Simulation summary

With HSE06, we obtain for GeSiO₄ (Cmmm) a computed min. direct gap of 5.122 eV.
Calculations on PbGeO₂ (Cm) (lattice fixed to that of SnGeO₂) with HSEsol yield a computed min. direct gap of 2.281 eV.
Calculations on antifluorite SnMg₂ (Fm3̄m) with r2SCAN yield a computed min. direct gap of 2.018 eV. Experiment gives SnMg2 (Fm-3m) a smallest direct gap of 1.2 eV.
Calculations on SnPbK₂Br₆ (P4/mmm) (P = 1 GPa) with PBE yield a computed min. direct gap of 0.823 eV.
Calculations on InScN₂ (R3̄m) with GW (G0W0@PBE) yield a computed min. direct gap of 3.007 eV.
With optB88-vdW, we obtain for ZrHf₂Se₅Te (Cm) (under biaxial strain of +1.5% in the (100) plane) a computed min. direct gap of 0.334 eV.
Calculations on Al₂Ga₄P₃Sb₃ (P4̄m2) (ordering with P4̄m2 symmetry, 44% of pairs unlike) with HSE06 yield a computed min. direct gap of 0.973 eV.
Calculations on WHfLi₂O₆ (R3) (sheared by +4.5% between the [0001] and [11̄00] axes) with HSE06@PBE yield a computed min. direct gap of 4.964 eV.
With PBE, we obtain for Pb₃Ge₂Se₅ (R3̄m) (remark: doubtful: the gap is so narrow that the bands may be crossed or inverted) a computed min. direct gap of 0.041 eV. Experiment gives Pb0.6Ge0.4Se (alloy, Fm-3m) a band gap of 0.4 eV (295 K, optical absorption edge).
With rev-vdW-DF2, we obtain for PbCdO₂ (P4mm) (P = 1 GPa) a computed min. direct gap of 1.498 eV.
With RPBE, we obtain for Zn₅SSe₃Te (Imm2) (under biaxial strain of -1.6% in the (001) plane) a computed min. direct gap of 0.941 eV.
Calculations on a free-standing 2D crystal of InSe with PBE+D3(BJ)+SOC yield a computed min. direct gap of 1.646 eV.
With HSE06@PBE, we obtain for ZrGeSi₂O₈ (C2) a computed min. direct gap of 6.466 eV.
With GW (G0W0@LDA), we obtain for CuAu-ordered Ga₂PAs (under biaxial strain of -1% in the (001) plane) a computed min. direct gap of 1.666 eV. When GaP0.5As0.5 (alloy, F-43m) is measured, the smallest direct gap is 2.04 eV (polycrystal, 1e+17 carriers per cm³, 300 K, electroreflectance).
With PBE+D3(BJ), we obtain for ZnCdS₂ (R3m) a computed min. direct gap of 1.349 eV.
Calculations on Mg3CdF8 (Cmmm) (+3% uniaxial strain along [100]) with PBE0@PBE yield a computed min. direct gap of 8.125 eV.